Calculated properties

crystal; space group; system; theory; remark; computed band gap [eV]; observed
MoSeTe; R3m; -1.5% biaxial strain in the (0001) plane; HSE06; -; 1.16; -
V2CuRuNi2Ga2; C222; -; LDA+SOC; -; 0.00; -
Ta-Mn compound Ta2Mn; P2_1/m; -; MS-B86bl; -; 0.00; -
tetragonal barium lead oxide; -; -1% equibiaxial strain in (100); PBE0; -; 1.06; -
Mg2In3; R-3m; -; LDA; -; 0.00; -
Ba-Pt-Au compound BaPtAu4; Cmmm; -; HSE06; -; 0.00; -
monoclinic wolframite-type CuWO4; P2/c; +3% biaxial strain in the (010) plane, other dimensions held; HSE06; not the ground state; 2.94; unstrained CuWO4 (triclinic, wolframite-related, P-1): band gap = 2.3 eV (300 K, optical absorption)
aluminium monotelluride (AlTe); F-43m; -; TASK; -; 0.00; -
Ta-Au compound Ta5Au; C2/m; -; HISS; -; 0.00; -
Ni-Cu compound Ni5Cu; P4/mmm; -; HSE06; -; 0.00; -
magnesium zinc oxide (Mg2ZnO3); Immm; at p = 8 GPa; optB88-vdW; -; 3.14; -
sodium indate (NaInO2); P6_3/mmc; lattice fixed to that of NaYO2; DD-PBE0+SOC; -; 3.64; unstrained NaInO2 (R-3m): band gap = 3.9 eV (powder)